Simulation summary

## WSn2 (Fddd)
DFT (PBEsol) results
DOS near E<sub>F</sub> (about ±0.4 eV): 0.452 states/eV per atom
modulus of rigidity (Hill average): 80.21 GPa
Young's modulus (Voigt–Reuss–Hill average): 201.9 GPa
Poisson's ratio (Hill): 0.259
longitudinal acoustic velocity (polycrystalline average): 4.655 km s⁻¹
polycrystalline transverse sound velocity: 2.655 km s⁻¹

## NaNCO (R3m), -1.2% biaxial strain in the (0001) plane
DFT-LDA results
theoretical bandgap: 4.33 eV

## orthorhombic Ba<sub>3</sub>Ge<sub>2</sub>Si<sub>2</sub> (Immm, orthorhombic), +2.25% biaxial strain in (001), no Poisson relaxation
DFT (PBEsol) results
DOS near E<sub>F</sub> (about ±0.2 eV): 0.616 states/eV per atom
E(ε) − E(0): 8.203 meV per atom
average in-plane normal stress (+ tensile, − compressive): 2.026 GPa

## hexagonal MgCdZnSe<sub>3</sub> (P6<sub>3</sub>mc, hexagonal), under 1.5 GPa
r2SCAN meta-GGA results
V/N: 25.3 Å3/atom

## rhombohedral TiBi<sub>2</sub>FeO<sub>6</sub> (R-3, rhombohedral)
PET-OMat-S (machine-learned potential) results
lowest zone-center optical phonon frequency (negative if imaginary): 78.81 1/cm

## monoclinic LuTaSe<sub>4</sub> (P2/c, monoclinic), sheared by +5.4% between the [001] and [010] axes
r2SCAN meta-GGA results
average nearest-neighbour interatomic distance: 2.556 Å
shortest bond length from Ta to its first coordination sphere: 2.412 Å
longest center-to-vertex distance in the Ta coordination polyhedron: 2.667 Å

## Mg6TiSe8 (Fm-3m)
PBEsol+U results
lowest zone-center optical phonon frequency (negative if imaginary): 67.17 1/cm
mean electronic dielectric constant ε<sub>∞</sub>: 7.360
long-wavelength index of refraction (isotropic average): 2.713
refractive index difference n<sub>e</sub> − n<sub>o</sub>: 0.000

## rhombohedral Cd<sub>3</sub>Hg<sub>4</sub>STe<sub>6</sub> (R3m, rhombohedral)
HSE06 hybrid DFT results
theoretical minimum direct band gap: 0.418 eV

## trigonal AgLi<sub>2</sub>IrH<sub>6</sub> (P-3m1, trigonal), biaxial ε<sub>∥</sub> = +0.5%, (0001) plane
PET-MAD-S 1.6+D3(BJ) (machine-learned potential) results
V/N: 10.1 Å3/atom

## tetragonal Hf<sub>2</sub>IrGe<sub>2</sub> (P4/mbm, tetragonal), in the Ta<sub>2</sub>IrGe<sub>2</sub> lattice
vdW-DF2 results
DOS near E<sub>F</sub> (about ±0.2 eV): 0.477 states/eV per atom

## rhombohedral TiRhCoGe (R3m, rhombohedral), +1.6% biaxial strain in (0001), no Poisson relaxation
DFT (PBEsol) results
remark: doubtful
hole effective mass (harmonic mean over directions): 0.477 m0
E(ε) − E(0): 9.235 meV per atom

## cubic Zr<sub>3</sub>Ru (Pm-3n, cubic)
r2SCAN meta-GGA results
optical reflectivity at a wavelength of 589 nm: 65.90 %
refractive index at a wavelength of 193 nm: 1.423
extinction coefficient k at 193 nm: 2.352

## tetragonal GeSn<sub>2</sub>Zn<sub>3</sub>O<sub>6</sub> (P4mm, tetragonal)
HSE06 hybrid DFT results
theoretical minimum direct band gap: 2.709 eV

## orthorhombic W<sub>3</sub>Ru<sub>3</sub>AgAl (Pmm2, orthorhombic)
PBEsol+DMFT results
theoretical bandgap: 0.00 eV

## tetragonal SrCaRu<sub>2</sub>O<sub>6</sub> (P4/mmm, tetragonal), in the SrCaSn<sub>2</sub>O<sub>6</sub> lattice
LDA (VWN) results
net spin moment: 0.38 μB per atom

## hexagonal LuCu<sub>2</sub>Al<sub>3</sub> (P6/mmm, hexagonal)
rMS-RPBEl results
DOS near E<sub>F</sub> (about ±0.2 eV): 0.262 states/eV per atom

## W4BC (P2/c), +0.75% biaxial strain in the (100) plane
r2SCAN meta-GGA results
DOS near E<sub>F</sub> (about ±0.4 eV): 0.420 states/eV per atom
E(ε) − E(0): 2.205 meV per atom
average in-plane normal stress (+ tensile, − compressive): 3.796 GPa

## rhombohedral TiTaCo<sub>3</sub>Ir (R3m, rhombohedral)
PBEsol+DMFT results
largest lasting magnetic moment of any d shell in the paramagnetic regime: 0.408 μB
largest equal-time local magnetic moment of any d shell: 1.615 μB
quasiparticle mass enhancement factor m*/m<sub>b</sub>: 1.456

## CrVO4 (C2/m), on the lattice of NiVO4
DFT (PBEsol) results
remark: doubtful: the gap is so narrow that the bands may be crossed or inverted
theoretical bandgap: 0.06 eV
expt.: CrVO4 (Cmcm): optical gap 2.62 eV (from a Tauc plot for direct transitions, at room temperature, by optical absorption, on a pressed polycrystalline pellet)

## tetragonal AgInGa<sub>5</sub> (P4/mmm, tetragonal), biaxial ε<sub>∥</sub> = -1.2%, (110) plane
DFT-LDA results
theoretical bandgap: 0.00 eV

## Ge6Si5C5 (Cm), at 6 GPa
WC results
DOS near E<sub>F</sub> (about ±0.4 eV): 0.216 states/eV per atom

## tetragonal Mn<sub>3</sub>Fe<sub>3</sub>Pt<sub>2</sub>Ni<sub>2</sub> (P4mm, tetragonal)
DFT (PBEsol) results
DOS near E<sub>F</sub> (about ±0.2 eV): 0.803 states/eV per atom
spin polarisation near the Fermi level: -3.71 %
largest on-site spin moment: 3.519 μB

## tetragonal MnFe<sub>2</sub>In<sub>3</sub> (P4/mmm, tetragonal)
DFT (PBEsol) results
remark: not the ground state
lowest zone-center optical phonon frequency (negative if imaginary): 72.88 1/cm

## orthorhombic CI<sub>3</sub>F (Pnma, orthorhombic), under 6 GPa
DFT-LDA results
remark: doubtful
hole effective mass (harmonic mean over directions): 0.799 m0

## Ga3AlPBi3 (Pmm2)
MACE-MPA-0 (machine-learned potential) results
V/N: 29.4 Å3/atom

## AlIn2Sb3 (Imm2), +2% uniaxial strain along [100]
optPBE-vdW results
DOS near E<sub>F</sub> (about ±0.4 eV): 0.373 states/eV per atom

## orthorhombic KUCuS<sub>3</sub> (Cmcm, orthorhombic), ε_[001] = +0.5%, uniaxial
PBEsol+SOC results
net spin moment: 0.28 μB per atom

## trigonal CaZrSeO<sub>6</sub> (P312, trigonal)
HSE06 hybrid DFT results
theoretical bandgap: 3.94 eV

## tetragonal MnCoLi<sub>2</sub> (P4/mmm, tetragonal)
r2SCAN meta-GGA results
remark: doubtful
M<sub>orb</sub> for the most magnetic atomic species: 0.006 μB

## Ti2Cu3 (Cmcm), +1.5% shear strain between [001] and [100]
DFT (PBEsol) results
net spin moment: 0.19 μB per atom

## monoclinic Sr<sub>2</sub>CaI<sub>6</sub> (C2/m, monoclinic)
r2SCAN0 results
theoretical bandgap: 5.71 eV

## tetragonal Ti<sub>2</sub>Ta<sub>5</sub> (I4/mmm, tetragonal)
SG4 results
V/N: 17.4 Å3/atom